crystal	symmetry	system	experiment	functional	remark	result
Ni1 O3 Ti1	R32	-1.5% biaxial strain in the (0001) plane	unstrained Ni1 O3 Ti1 (ilmenite, R-3): ordered moment = 2.25 μB (for Ni)	DFT (r2SCAN)	not the ground state	max. atomic spin moment m_s 1.622 μ_B; E_strain 5.217 meV atom⁻¹; average in-plane stress (tensile positive) -5.321 GPa
Ca2MgRhO6	R-3	on the lattice of Sr2MgRhO6	-	DFT (r2SCAN)	-	max. atomic spin moment m_s 1.487 μ_B
Cr2 O3	Immm	spins parallel	Cr2 O3 (R-3c): ordered moment = 2.8 μB (for Cr, 4.2 K)	hybrid DFT (HSE06)	-	max. atomic spin moment m_s 2.442 μ_B
Fe1 Pd1 Se4	C2/m	spins parallel	-	rev-vdW-DF2	-	max. atomic spin moment m_s 1.240 μ_B; density of states within about 0.4 eV of the Fermi energy 0.683 states/eV per atom; spin polarization near E_F -46.01 %
As1 B1 Mn1 O1	Pmc2_1	-	-	TM	-	max. atomic spin moment m_s 3.527 μ_B
Fe1 In2 Yb1	Cmcm	-	-	DFT (r2SCAN)	-	max. atomic spin moment m_s 2.769 μ_B
wolframite-type NiMoO4	-	at 20 GPa	NiMoO4 (C2/m) at ambient pressure: ordered moment = 1.45 μB (for Ni, 1.5 K, neutron powder diffraction)	DFT-PBEsol	-	max. atomic spin moment m_s 1.333 μ_B
Gd2MoO6	I-42m	-	-	DFT (r2SCAN)	-	max. atomic spin moment m_s 6.754 μ_B